* KCuF4 in P21/c: r2SCAN cell volume per atom 14 Å3/atom
* hexagonal SrNb<sub>3</sub>O<sub>6</sub> in P6<sub>3</sub>22: r2SCAN cell volume per atom 14 Å3/atom
* monoclinic CsAgCl<sub>2</sub> in C2/c: r2SCAN cell volume per atom 32 Å3/atom [measured: CsAgCl2 (Cmcm): volume 29.84 Å³/atom (diffraction)]
* triclinic NiVO<sub>3</sub> in P-1: r2SCAN+rVV10 cell volume per atom 10 Å3/atom